Computed values

CdI2-type VBr2 in P-3m1, sheet, 4 layers by rVV10 (remark: not the ground state) => computed energy band gap 1.2 eV
Rb2PdF3Br in Amm2, (110) surface, 9.0 Å film by vdW-DF3-opt1 (remark: doubtful: the cells may differ in a second way, such as a distortion that only some of them made, so their differences needn't come from the stated change) => computed energy band gap 1.2 eV
SrMgPd, (100) film, about 8 Å thick by SCAN+rVV10 => computed energy band gap 0.0 eV
Mo1 Pt4 (100) in I4/m, no. 87, d_slab = 6.2 Å by PBEsol => computed energy band gap 0.0 eV
Ba4 Cr1 Cu1 F12 in C2/m, no. 12 by PBEsol+U => computed energy band gap 2.2 eV
As1 Br1 S1 in P2_1/m, no. 11, two-dimensional (2D) nanosheet, 1-layer by HSE06+D3 => computed energy band gap 2.3 eV [expt.: bulk As1 Br1 S1 (phase not stated): band gap 2.5 eV (temperature dependence of conductivity)]
Mo1 Si4 Ti1 (100) in C2/m, no. 12, d_slab = 13.5 Å by PBEsol+DMFT => computed energy band gap 0.0 eV
Au2 In1 Pd1 (100) in I-4m2, no. 119, d_slab = 6.2 Å by HSE06 => computed energy band gap 0.0 eV
RbKNaReO4 in I-4 by revPBE0 => computed energy band gap 3.7 eV
Ba5 N6 Sr1 Ta2 in Amm2, no. 38 by SG4 => computed energy band gap 0.5 eV
ZrPd2In in Fm-3m, (110) surface, 6.9 Å film by r²SCAN => computed energy band gap 0.0 eV [expt.: bulk ZrPd2In (Heusler, Fm-3m): band gap 0 eV (a metal, no gap)]
Bi2OS2 in C2/m, sheet, 2 layers by HSE06+D3 => computed energy band gap 2.5 eV [expt.: bulk Bi2OS2 (tetragonal layered, CeOBiS2 type, P4/nmm): band gap 0.99 eV (powder, diffuse reflectance)]
CePtIn in P-62m by HSE06 => computed energy band gap 0.0 eV [expt.: band gap 0 eV (a metal, no gap)]
Mn1 Pt6 Ti5 (001) in Immm, no. 71, d_slab = 11.8 Å by r²SCAN (remark: doubtful) => computed energy band gap 0.0 eV
Al1 Ga6 In1 Se4 Te4 in P1, no. 1 by B3LYP => computed energy band gap 1.6 eV
Ga1 In1 Sr1 Zn2 (100) in I4mm, no. 107, d_slab = 4.4 Å by HSE06 => computed energy band gap 0.0 eV